Computed values

ordered Hf$_{0.5}$Zr$_{0.5}$Se$_{2}$, ultrathin sheet, uniaxial ε = -3% along the shortest lattice translation / HSE06 / calculated band gap 0.76 eV
wurtzite CdO (space group P63mc), +2% biaxial strain in the (0001) plane / WC / volume 15.9 Å³ per atom [experiment: unstrained CdO (Fm-3m): volume 12.94 Å³/atom (diffraction)]
Ag₂PbPBr (space group #65) / r2SCAN / volume 25.3 Å³ per atom
double perovskite MoO$_{6}$Sr$_{2}$Ti (space group Fm$\bar{3}$m, cubic), at the lattice parameters of Sr$_{2}$MnMoO$_{6}$ / r2SCAN / density of states within about 0.2 eV of the Fermi level 0.342 states/eV per atom
S$_{4}$Se$_{2}$Sn$_{3}$, ultrathin sheet, biaxial in-plane strain ε = +1% / PBE / hole mass (harmonic mean over directions) 0.473 m_e
Pb4SnSe5 (space group I4/mmm) / PET-OMat-S (machine-learned potential) / formation energy -0.54 eV per atom
MnO$_{3}$V (space group R$\bar{3}$, rhombohedral), under 6 GPa pressure / r2SCAN / net magnetic moment 0.80 μB per atom
Fe2CoNiB2 (space group Fmm2), +0.75% biaxial strain in the (001) plane / revPBE / density of states within about 0.2 eV of the Fermi level 0.911 states/eV per atom / spin polarisation near the Fermi level -35.39 % / largest spin moment on one atom 1.838 μB
Cr$_{3}$P (space group I$\bar{4}$, tetragonal), +1% biaxial strain parallel to (001) / LDA (remark: doubtful: the average over energy may be far from the value at the Fermi level itself, and can even change the other way) / density of states within about 0.4 eV of the Fermi level 1.027 states/eV per atom
O$_{2}$Ti-B / PBE / volume 12.2 Å³ per atom [experiment: O2Ti (P42/mnm): volume 10.39 Å³/atom (diffraction)]
ordered BaZr$_{0.5}$Ti$_{0.5}$O$_{3}$ (space group Fm$\bar{3}$m, cubic), -1% uniaxial deformation along [111] / r2SCAN (remark: doubtful: the result may have an error that comes from the set-up or the analysis) / mean electron effective mass 0.65 electron masses
GePd$_{2}$Pt$_{4}$Si$_{2}$ (space group Immm, orthorhombic) / r2SCAN / lattice constant a 3.940 Å / lattice constant b 3.961 Å / lattice constant c 18.24 Å / density 13.09 g/cm³ / mean distance to the nearest neighbour 2.470 Å / shortest distance from Ge to its first shell of neighbours 2.539 Å
ZrW2TiSi4 (space group Pm), +0.75% biaxial strain in the (001) plane / MACE-MPA-0 (machine-learned potential) (remark: doubtful: it relaxed to a cell whose proportions differ from the given one's by over 8%) / volume 15.0 Å³ per atom
TiTa (space group Cmmm), +0.5% biaxial strain in the (010) plane / EAM (force field) / energy relative to the unstrained cell 0.663 meV/atom / mean in-plane stress, positive in tension 1.177 GPa
GeSe$_{2}$ (space group P$\bar{3}$m1, trigonal) / PBE / density of states within about 0.2 eV of the Fermi level 0.314 states/eV per atom
ordered Sn$_{0.5}$Si$_{0.5}$O$_{2}$ (space group Cmmm, orthorhombic) / rigid-ion Morse (force field) / shear modulus (Hill average) 118.2 GPa / Young's modulus (Hill average) 307.8 GPa